Calculated properties

compound	space group	system	method	remark	result	measured
Zr7Ta8CrC16	P-1	-	DFT (r2SCAN)	-	bulk modulus B 276 GPa	-
Hf6C5	C2/m	-	DFT (r2SCAN)	-	magnetic moment per atom 0.00 Bohr magnetons per atom	-
TaTeS	P-3m1	-	r²SCAN+D4	-	shear modulus G 22 GPa; E 56 GPa	-
K2Pt(IO3)6	R-3	-	DFT (r2SCAN)	-	enthalpy of formation -0.60 eV atom⁻¹	-
MgZnS2	P-4m2	-	a fit to the RPA's screening (on r²SCAN's bands)	-	inverse range of the dielectric screening 1.24 Å⁻¹	-
LaCu4Al2	Pnma	-	DFT (LDA)	-	mean atomic volume 15.0 Å³ per atom	-
La3Mg7In4	C2/m	-	r²SCAN+rVV10	-	magnetic moment per atom 0.00 Bohr magnetons per atom	-
Na2GeS3	P21/c	point defect V_S^{0}, S-rich conditions	DFT (r2SCAN)	-	defect formation energy 1.60 eV	-
GdV2O4	Fddd	-	r²SCAN+U+rVV10	-	largest atomic magnetic moment 6.83 Bohr magnetons; net magnetization 0.00 T; magnetic energy difference ΔE = E_other − EFM (lowest-energy other order) -70 meV per magnetic atom	-
Cu2CdSiTe2S2	C2	-	hybrid DFT (HSE06)	-	HSE06 hole complexity factor 1.3; smallest principal hole effective mass (HSE06) 0.22 m₀; HSE06 hole effective mass along the heaviest direction 1.67 m₀; HSE06 minimum direct VB1–VB2 splitting near the VBM 0.15 eV; assured HSE06 complexity factor for holes 1.3; assured HSE06 hole DOS effective mass 0.48 m₀	-
Nb2MoB2	P4/mbm	(211) slab	DFT (r2SCAN)	-	surface energy γ 3.28 J/m²	-
ZrCuSiAs-type LaZnAsO	-	-	hybrid DFT (HSE06)	-	computed direct gap Eg^dir 1.35 eV; ρ 6.41 g/cm^3; formation energy ΔEcp relative to the most competing phases -119 meV/atom	band gap = 1.5 eV (tetragonal ZrCuSiAs-type, quoted from earlier work)
Sr3Er2O5Br2	I4/mmm	-	hybrid DFT (HSE06)	4f levels left out	computed direct gap Eg^dir 4.83 eV	-
Zr2Cu2Ga3	Cmcm	-	r²SCAN+rVV10	-	shear modulus G 79 GPa; E 198 GPa	-
Zr14Al28C35O	R3	no spin	DFT (r2SCAN)	-	enthalpy of formation -0.53 eV atom⁻¹	-
Ag2GeSeS2	Cmc21	-	DFT (PBEsol)	-	ρ 5.26 g/cm^3; formation energy ΔEcp relative to the most competing phases 2 meV/atom	-
Pd2S3	Pmmn	(001) surface	r²SCAN+rVV10	-	ionization energy 5.11 eV	-
Ti16Ge24Si8F	P1	no spin	DFT (r2SCAN)	-	enthalpy of formation -0.42 eV atom⁻¹	-
HgHfS2	P2/m	(0001) slab, same facet, different termination	r²SCAN+rVV10	-	surface energy γ 0.26 J/m²	-
zircon-type hafnium silicate	-	gap: HSE06, wavelength: 193, thickness: 500	an independent-particle absorption spectrum (r²SCAN, shifted to HSE06's gap)	-	computed energy of the absorption threshold above the fundamental gap 0.39 eV; n(193 nm) 2.16; birefringence at 193 nm 0.052	-
CaPt	R-3m	-	r²SCAN+rVV10	-	mean atomic volume 28.8 Å³ per atom	-
Fe7Al3	P4/mmm	(001) surface, slab: large	DFT (r2SCAN)	-	ΔE_N* (r2SCAN) -1.32 eV; ΔE_O* (r2SCAN) -0.95 eV; difference in adsorption energies (N minus O) at the r²SCAN level -0.371 eV	-
YW7S16	R3m	-	HSE06+D3	-	enthalpy of formation -0.85 eV atom⁻¹	-
MgCdGe2P4	I-4	(100) slab	DFT (r2SCAN)	-	surface energy γ 0.88 J/m²	-